Simulation summary

Q: What does an optimally tuned hybrid (PBE-based, with a spin-orbit correction) give for Os1 Sb1 Te1 in P21/c, no. 14?
A: The calculated excess of the least direct gap over the band gap, by the optimally tuned hybrid is 0.31 eV.

Q: What does PBEsol give for Fe2AlC in R-3m?
A: The magnetic moment is 0.0 μB per atom.

Q: What does r2SCAN give for cubic perovskite BaBiO3 (remark: the crystal is unstable)?
A: The energy given off on taking up O2 is 0.93 eV per molecule.

Task: estimate the r²SCAN+U result for O6 Si1 V2 in Cm, no. 8.
Answer: calculated least direct gap 1.76 eV

Task: estimate the r2SCAN result for Cr2 N2 Ti1 in C2/m, no. 12.
Answer: bulk modulus 184 GPa

Q: What does r²SCAN+DMFT at 600 K, paramagnetic give for Mg3 O4 V1 in I4132, no. 214?
A: The largest instantaneous local moment along one axis by DMFT is 2.98 μB, the paramagnet's largest lasting local moment along one axis by DMFT is 2.90 μB and the gap of the paramagnet by DMFT is 3.9 eV.

Task: estimate the r2SCAN result for Hf2 Ti5 in R-3m, no. 166.
Answer: largest atomic moment 1.10 μB, magnetisation 0.00 T, size of the spin polarisation at Fermi level 0.00 % and lead of parallel spins over the best other order -11.8 meV per magnetic atom

Task: estimate the r2SCAN result for N5 Sc1 Si3 in Pbca, no. 61.
Answer: volume 11 Å³ per atom

Task: estimate the r2SCAN result for fcc Cu.
Answer: density 9.23 g/cm³, energy above competing phases 0 meV/atom, cohesive energy 3.89 eV/atom and states at Fermi level 0.28 per eV per atom
In experiments on it, the density is 8.94 g/cm³ (ccp, 293 K) and the cohesive energy is 81 kcal/mol, or 3.51 eV per atom (fcc).

Task: estimate the r2SCAN result for ScGe in Cmcm.
Answer: magnetic moment 0.0 μB per atom

Q: What does r2SCAN give for Mg1 Pt1 Sn2 in P-3m1, no. 164?
A: The calculated band gap is 0.0 eV.

Q: What does r2SCAN give for Ba1 Cr1 Hf1 O6 in P-1, no. 2?
A: The density is 5.99 g/cm³, the energy above competing phases is 76 meV/atom and the cohesive energy is 6.13 eV/atom.

Q: What does r2SCAN give for Al2IrO6 in P-31m?
A: The volume is 9 Å³ per atom.

Q: What does HSE06 give for SiBr in P-3m1?
A: The calculated band gap is 1.9 eV.

Task: estimate the r2SCAN result for Al1 Re2 Ta1 in Fm-3m, no. 225.
Answer: volume 15 Å³ per atom

Q: What does derived from r²SCAN and from AFQMC on cohesion (with the RPA's size correction) give for Al2 Cu1 N4 P1 in Pc, no. 7?
A: The cohesive energy by AFQMC per volume is 0.518 eV/Å³.

Q: What does r2SCAN give for the (106) face of Co1 Fe3 Lu2 Si4 in P4/nmm, no. 129?
A: The surface energy is 1.7 J/m².

Q: What does r²SCAN+U give for Ge1 Mn1 O6 Si1 in Pmn21, no. 31?
A: The shear modulus is 164 GPa and the Young's modulus is 410 GPa.

Q: What does r²SCAN+rVV10 give for Al2 As1 Bi1 in I-42d, no. 122?
A: The magnetic moment is 0.0 μB per atom.

Task: estimate the r2SCAN result for F6 Pd1 Zn1 in R-3, no. 148.
Answer: formation energy -1.9 eV per atom

Task: estimate the AFQMC on cohesion (with the RPA's size correction) result for Zn2OS in I-42d.
Answer: cohesive energy by AFQMC 3.42 eV per atom and share of the cohesive energy that comes from correlation 40 %

Q: What does r²SCAN+DMFT at 600 K with U = 5.1 eV, J = 0.64 eV and a fixed double counting, paramagnetic give for Se4 Ti3 in P63/m, no. 176 (u: 5.1, j: 0.64, double counting: fixed, bands: r2scan, kelvin: 600)?
A: The paramagnet's gap by DMFT is 0.0 eV, the mass enhancement by DMFT is 1.44, the electronic heat capacity coefficient γ by DMFT, per formula unit is 10.4 mJ/(mol K²), the paramagnet's largest lasting local moment along one axis by DMFT is 0.28 μB and the largest instantaneous local moment along one axis by DMFT is 1.60 μB.
Experimentally, Se4 Ti3 (C2/m) has a band gap of 0 eV (metallic, no gap).

Q: What does the RPA on the spins' coupling (on r²SCAN+U's orbitals) give for Cl6 Fe1 W1 in Pmma, no. 51?
A: The lead of parallel spins by the RPA is -257 meV per magnetic atom.

Q: What does r2SCAN give for Cd1 Mg1 Si1 in Pm, no. 6?
A: The volume is 21 Å³ per atom.

Q: What does r²SCAN+rVV10 give for Se1 Ta1 in P21/m, no. 11?
A: The volume is 20 Å³ per atom.

Q: What does r2SCAN give for ScNbGa in P4/nmm?
A: The formation energy is -0.5 eV per atom.

Task: estimate the r²SCAN+U result for MgV3O7 in Pnma (remark: the magnetic order is undecided).
Answer: largest atomic moment 0.72 μB, magnetisation 0.00 T and lead of parallel spins over the best other order 0.0 meV per magnetic atom

Task: estimate the r2SCAN result for Sc3RhB2 in P63/mmc.
Answer: magnetic moment 0.0 μB per atom

Q: What does r²SCAN+rVV10 give for Hg4 O4 Si1 in P-1, no. 2?
A: The magnetic moment is 0.0 μB per atom.

Task: estimate the r2SCAN result for Ge1 Ho4 Rb4 Tc1 in P-1, no. 2.
Answer: density 4.03 g/cm³, energy above competing phases 95 meV/atom and states at Fermi level 0.65 per eV per atom

Task: estimate the r²SCAN+U result for F6 Ti1 Y1 in P-1, no. 2.
Answer: formation energy -4.0 eV per atom

Task: estimate the HSE06 result for Bi2Se3 in R-3c.
Answer: calculated least direct gap 1.31 eV
Experiment gives Bi2Se3 (R-3m) a band gap of 0.3 eV (298 K).